Compound	Symmetry	Method	Remark	ΔH_f [eV atom⁻¹]	measured
CaMgLa4S6	P2/m	PET-OMat-S (machine-learned potential)	-	-1.99	-
tetragonal Hf2Al	I4/mcm, tetragonal	PET-OMAD-S (machine-learned potential)	-	-0.25	-
Sr2RhPtN	P4/mmm	LDA	doubtful: it includes the strain energy of another functional's geometry	-0.68	-
Ta4Nb4Pb	Imm2	AM05	doubtful: it includes the strain energy of another functional's geometry	0.09	-
tetragonal WRu3Si2	P4/mmm, tetragonal	PET-OMat-S (machine-learned potential)	-	-0.44	-
hexagonal Mg3RuPd2Sn3	P-62m, hexagonal	r²SCAN+SOC	doubtful: it includes the strain energy of another functional's geometry	-0.43	-
Sr2ZnGeN	P21/m	HSE06	doubtful: it includes the strain energy of another functional's geometry	-0.50	-
monoclinic Li5SbO5	C2/m, monoclinic	RPA@r²SCAN	-	-2.07	-
tetragonal Sc2CoIn	P4/mmm, tetragonal	vdW-DF2	doubtful: it includes the strain energy of another functional's geometry	-0.38	-
BaSr5S2Te2Se2	Pm	PBEsol	-	-1.95	-
AuAlS2	Ibam	revTPSS	doubtful: it includes the strain energy of another functional's geometry	-0.64	-
hexagonal YCuSi	P-6m2, hexagonal	HSE06	doubtful: it includes the strain energy of another functional's geometry	-0.69	-
rhombohedral LaBiO3	R-3, rhombohedral	r²SCAN	-	-2.51	-
hexagonal NbTe2 (niobium ditelluride)	P63/mmc, hexagonal	OFR2	doubtful: it includes the strain energy of another functional's geometry	-0.50	-
monoclinic Ge2STe	P21/m, monoclinic	PBEsol	-	-0.17	-
monoclinic SnGe3	C2, monoclinic	r²SCAN	-	0.04	-
La3AlTl3Sn2	Cm	optB88-vdW	doubtful: it includes the strain energy of another functional's geometry	-0.45	-
orthorhombic Ta3W2Mo	Cmmm, orthorhombic	HSE06	-	-0.13	-
monoclinic Ni4In3Bi3	Pm, monoclinic	HSE06	-	-0.01	-
MgSb2F8	C2/m	PBEsol+D3(BJ)	doubtful: it includes the strain energy of another functional's geometry	-2.63	-
orthorhombic TaW2Sn	Ama2, orthorhombic	PBEsol	-	0.11	-
rhombohedral HfSnS2	R-3m, rhombohedral	HSE06	doubtful: it includes the strain energy of another functional's geometry	-1.16	-
wolframite-type magnesium molybdate	P2/c, monoclinic	mBEEF	doubtful: it includes the strain energy of another functional's geometry	-2.52	MgMoO4 (C2/m): formation enthalpy = -1400 kJ/mol (298 K, Kubaschewski's thermochemical tables)
orthorhombic TiIr2	Cmmm, orthorhombic	PBEsol	-	-0.80	-
rhombohedral Hf6Zn7	R-3m, rhombohedral	r²SCAN+rVV10	doubtful: it includes the strain energy of another functional's geometry	-0.24	-
Zn2CdS3	Cmc21	PBEsol	-	-0.76	-
Rb4KNaAs2	P-6m2	PET-OMat-S (machine-learned potential)	-	-0.29	-
monoclinic VSn3SSe7	Cm, monoclinic	r²SCAN+D3(BJ)	doubtful: it includes the strain energy of another functional's geometry	-0.48	-
orthorhombic Y4Ni3Ga	Pmm2, orthorhombic	AM05	doubtful: it includes the strain energy of another functional's geometry	-0.45	-
hexagonal Hf4GePN2	P-6m2, hexagonal	PET-MAD-S 1.6 (machine-learned potential)	-	-1.42	-
monoclinic K2Sc2TeSeS2	Cm, monoclinic	PBEsol	-	-1.58	-
monoclinic Mg4ZnCdO6	C2, monoclinic	GAM	-	-1.78	-